First-principles data

As measured, SnS (orthorhombic) has a refractive index of 3.6 (single crystal, infrared, extrapolated to zero wavelength, excluding lattice and free-carrier parts, infrared reflection). According to M06-SX, SnS (tin monosulfide) [P2₁/m] has a lowest photon energy hν with α ≥ 10 μm⁻¹ of 1.801 eV, a R(589 nm) of 48.57 %, a RI at 589 nm of 5.166, a 589 nm extinction coefficient of 1.470, a RI at 193 nm of 1.322 and a 193 nm extinction coefficient of 2.236.
As measured, Bi2Ge3O9 (P63/m) has a = 7.006, c = 9.786 Å (diffraction). At the r2SCAN+rVV10 level, Bi₂Ge₃O₉ [P6₃/m] shows a length of lattice vector a of 6.953 Å and a unit-cell edge length c of 9.804 Å.
At the r2SCAN+D3(BJ) level, CaMgV₄O₁₀ [Amm2] (remark: doubtful: the cell and its end members may not have kept one structure) shows an alloy formation enthalpy from the Cmcm parent compounds MgV₂O₅ and CaV₂O₅ of 13.35 meV per atom.
At the r2SCAN level, Ta_W× (site 2 of 3) in Ta₃W₂Mo [Cmmm] (36-atom cell) shows an average nearest-neighbor outward relaxation at the defect site of 0.029 Å and a displacement d_max of the most displaced host atom of 0.030 Å.
At the HSE06 level, the (110) surface of ScPt2In [Fm-3m] (11.5 Å film) (remark: doubtful) shows a density of states within about 0.2 eV of the Fermi energy of 0.344 states/eV per atom.
At the HSE06 level, the (100) TiNi₃Al₄ surface [I4/mmm] (7.7 Å film) shows a calculated band gap E_g of 0.0 eV.
At the TASK level, Pd_Nb (3-fold site) in hexagonal perovskite Ba₅Nb₄O₁₅ (1 in 4) shows a total spin moment m_s of the cell of 1.008 Bohr magnetons and a largest atomic spin magnetic moment of 0.248 Bohr magnetons.
According to PBEsol, a neutral O interstitial in IrCoPbO6 [P312] (27-atom cell) has a density of states within about 0.4 eV of the Fermi energy of 0.656 states/eV per atom, a spin polarisation near the Fermi level of -1.85 % and a largest atomic spin magnetic moment of 0.201 Bohr magnetons.